crystal  symmetry  theory  theoretical band gap [eV]  experiment
TiO2-II  Pbcn  HSE06  4.19  TiO2 (Pbcn): band gap = 3.18 eV (powder, nanostructure, valence-loss EELS and UV-VIS diffuse reflectance)
F6 Hf5 O7  Pmma, orthorhombic  HSE06  5.89  -
B2 Ra1 S4  I422, tetragonal  r2SCAN  2.84  -
K2LaNb5O15  P4/mbm  HSE06  3.33  -
Cl2 I1 K1  P6₃/mmc, hexagonal  HSE06  2.65  -
Ba1 H4 I4 Sr3  P4mm, tetragonal  DD-r2SCANH with spin-orbit coupling  4.72  -
Ag1 S1 Te1  Pmn2₁, orthorhombic  r2SCAN  0.00  -
Pt1 Rb2 S2  Immm, orthorhombic  HSE06  2.38  -
Li3 S4 V1  I4̄2m, tetragonal  HSE06  2.63  -
As1 Ni1 P1  Cc, monoclinic  HSE06  1.21  -
B1 O4 Re1  I4₁/amd, tetragonal  HSE06  0.96  -
LiGaSiTe4  I-4  HSE06  2.30  -
cubic RbPbCl₃  -  HSE06  2.65  -
Rh₂O₃(II)  -  GW (G₀W₀@r2SCAN)  1.48  Rh2O3 (corundum, R-3c): optical gap = 1.22 eV (298 K, indirect, reflectance)
Hg1 I4  Cmcm, orthorhombic  r2SCAN+rVV10  0.00  -
Hg1 Li2 O2  I4/mmm, tetragonal  HSE06  4.01  -
Li6 O5 Zn2  C2/m, monoclinic  r2SCAN+rVV10  3.22  -
Ga(NH2)F2  Imm2  r2SCAN+rVV10  5.24  -
Ba3 Cd1 La8 Se16  P4̄, tetragonal  HSE06  2.04  -
Na3SbS4  I-43m  DD-RSH-CAM with spin-orbit coupling  4.01  -
Bi2 Ge2 Se4 Te1  P3̄m1, trigonal  HSE06  1.05  -
C1 N1 O5 Re1 Ti1  Cm, monoclinic  r2SCAN+rVV10  1.84  -
In₂(C₂O₄)(SeO₃)₂·4H₂O  P1̄, triclinic  HSE06  5.08  -
Bi2 K2 Sn1  Ibam, orthorhombic  r2SCAN+rVV10  0.39  -
ordered Hf₀.₅Zr₀.₅O₂  P2₁, monoclinic  GW (G₀W₀@r2SCAN)  6.09  -
C1 F2 Ti2  R3̄m, rhombohedral  r2SCAN+rVV10  0.00  -
Li10 O10 Pb1 Si2  C2/m, monoclinic  DD-r2SCANH with spin-orbit coupling  5.35  -
β-GaS  P6₃/mmc, hexagonal  r2SCAN+rVV10  1.86  band gap = 2.59 eV (hexagonal, indirect)
Be3 Co2 Lu1  P6/mmm, hexagonal  r2SCAN  0.00  -
C2 O4 Tl2  P2₁/c, monoclinic  HSE06  3.84  -
Ir1 La1 Si3  I4mm, tetragonal  LDA  0.00  band gap = 0 eV (a metal, no gap)
Br1 Lu1 O1  P4/nmm, tetragonal  HSE06  5.65  -